rVV10 gives a two-dimensional structure of triclinic As2OS2 in P1 (layer number N = 1) an electron affinity of 3.99 eV.

In experiments on undoped Li2O (Fm-3m), the optical gap is 6.6 eV (optical absorption). HLE16 predicts that Si substituting for O in Li2O in Fm-3m (1 in 16) has a calculated widest gap near the Fermi level of 2.694 eV and a calculated gap between filled and empty levels of 0.000 eV.

DFT-PBEsol gives a neutral missing Ge atom (V_Ge) (next to 2 Si and 2 Sn) in orthorhombic SnSi3CGe3 in Pmm2 (32-atom supercell) a density of states within about 0.4 eV of the Fermi level of 0.218 states/eV per atom.

PBEsol+DMFT gives In substituting for Mo in Cs2MoBr6 in Fm-3m (1 in 4) a largest lasting moment of a d shell in the paramagnet of 1.665 μB and a largest instantaneous moment of a d shell of 2.189 μB.

PET-OMat-S (machine-learned potential) gives tetragonal CsRb3Mg4P4 in I4mm a formation energy of -0.63 eV/atom.

DFT (r2SCAN) gives a neutral missing Se atom (V_Se) (next to 1 Hg and 3 Zn) in orthorhombic ordered Hg0.5Zn0.5Se in Pmn21 (32-atom supercell) a calculated widest gap near the Fermi level of 0.854 eV and a calculated gap between filled and empty levels of 0.854 eV.

DFT-PBEsol predicts that a Mo-for-Zn substitution (Mo_Zn) in chalcopyrite ZnSnAs2 (sublattice concentration 1/8) has a substitution energy of 2.25 eV.

HSEsol gives the (11-20) surface of TaAlN2 in P3m1 (9.3 Å film) (remark: doubtful) a calculated smallest direct gap of 0.842 eV.

DFT-PBEsol predicts that a thin (0001)-oriented layer of HfPd3 (thickness ~12 Å, Ag replacing the outermost Pd atoms) has a mean distance to the nearest neighbour of 2.736 Å, a height between the outermost atoms of 9.753 Å and a distance from a replaced site to the nearest atom of the rest of the film of 2.831 Å.

DFT-PBEsol gives the (010) monoclinic Co2Ag3Al3 surface in Cm (7.2 Å thick film) a magnetic moment of 0.21 μB/atom.

hybrid DFT (HSE06) predicts that rhombohedral Zr2V3W in R-3m has a density of states within about 0.4 eV of the Fermi level of 1.126 states/eV per atom.

DFT-PBEsol gives the (10-10) rhombohedral ordered InP0.25As0.75 surface in R-3m (5.7 Å thick film) a mean distance to the nearest neighbour of 2.651 Å, a distance between the film's outermost nuclei of 6.241 Å and a shortest distance between two atoms of 2.296 Å.

DFT-PBEsol gives tetragonal Sc2ZrIn in I-4m2 a formation energy of -0.28 eV/atom.

hybrid DFT (HSE06) gives an In-for-Cd substitution (In_Cd) (next to 3 S and 1 Se) in rhombohedral Cd6S4SeTe in R3 (sublattice concentration 1/12) (remark: doubtful) a net spin moment of the cell of 0.500 μB and a largest spin moment on one atom of 0.165 μB.

DFT-PBEsol predicts that a Pd-for-Bi substitution (Pd_Bi) (5-fold site) in HP-Bi2O3 (Pd doping level: 12.5%) has a net spin moment of the cell of 1 μB and a largest spin moment on one atom of 0.436 μB.

DFT (r2SCAN) predicts that the (110) surface of Ti5MoZn4 in P4/mmm (6.7 Å film) has a surface energy of 2.06 J/m2.

r2SCAN+D3(BJ) predicts that a two-dimensional structure of tetragonal MnCoS2 in P-4m2 (2L) has a density of states within about 0.2 eV of the Fermi level of 0.569 states/eV per atom.

DFT (LDA) gives a neutral missing Ni atom (V_Ni) (site 1 of 2) in monoclinic Ni2CuAl3 in P21/m (24-atom supercell) a density of states within about 0.4 eV of the Fermi level of 0.299 states/eV per atom.

hybrid DFT (HSE06) gives a Bi-for-Cu substitution (Bi_Cu) (site 1 of 2) in enargite-type Cu3SbS4 (sublattice concentration 1/12) a density of states within about 0.4 eV of the Fermi level of 0.007 states/eV per atom.

DFT (r2SCAN) predicts that the (100) tetragonal ZnIn2GeN4 surface in I-42m (7.1 Å thick film) has a work function of 5.88 eV.

DFT-PBEsol predicts that the (001) surface of PdBiSe in P213 (9.6 Å film) has a work function of 4.42 eV.

DFT (LDA) gives Hf substituting for La in Cs2LaLuS4 in P-3m1 (1 in 4) (remark: doubtful) a net spin moment of the cell of 0.296 μB and a largest spin moment on one atom of 0.052 μB.

Experiment gives Cu3AsS4 (Pmn21) a band gap of 1.24 eV. DFT (r2SCAN) predicts that orthorhombic Cu3AsS4 in Fmm2 (remark: doubtful: the gap is so narrow that the bands may be crossed or inverted) has a calculated band gap of 0.04 eV.

r2SCAN+SOC predicts that a Pd-for-Ti substitution (Pd_Ti) in TiN (sublattice concentration 1/27) (remark: doubtful: it includes the strain energy of another functional's geometry) has a substitution energy of 6.17 eV.

PBEsol+DMFT predicts that a Co-for-Bi substitution (Co_Bi) in eulytite (Bi4Si3O12) (sublattice concentration 1/8) has a largest lasting moment of a d shell in the paramagnet of 3.751 μB and a largest instantaneous moment of a d shell of 3.780 μB.

DFT (r2SCAN) predicts that a Te-for-Zr substitution (Te_Zr) in tetragonal BaZrO3 in I4/mcm (sublattice concentration 1/8) (remark: doubtful: it includes the strain energy of another functional's geometry) has a substitution energy of 8.95 eV.

Experimentally, bulk La2CrO6 (C2/c) has a band gap of 2.39 eV (powder, diffuse reflectance absorption edge). optB88-vdW gives the (001) surface of La2CrO6 in C2/c (4.0 Å film) a calculated band gap of 2.82 eV.

DFT (LDA) gives neutral interstitial O (O_i) in tetragonal LaCo2B2 in I4/mmm (25-atom simulation cell, with respect to the elemental phases) (remark: doubtful: it includes the strain energy of another functional's geometry) a formation energy of -4.49 eV.

DFT (LDA) predicts that the (110) tetragonal Y2NiN2 surface in I4/mmm (9.7 Å thick film) has a work function of 3.18 eV.

DFT (r2SCAN) gives a neutral native Mg interstitial (Mg_i) in monoclinic Mg4Pd2Sn5 in P2/m (33-atom simulation cell, with respect to the elemental phases) a formation energy of 0.77 eV.

hybrid DFT (HSE06) predicts that triclinic KAgReBr5Cl in P1 has a magnetic moment of 0.33 μB/atom.

hybrid DFT (HSE06) predicts that Ti2V2C3 in C2/m has a density of states within about 0.2 eV of the Fermi level of 0.284 states/eV per atom.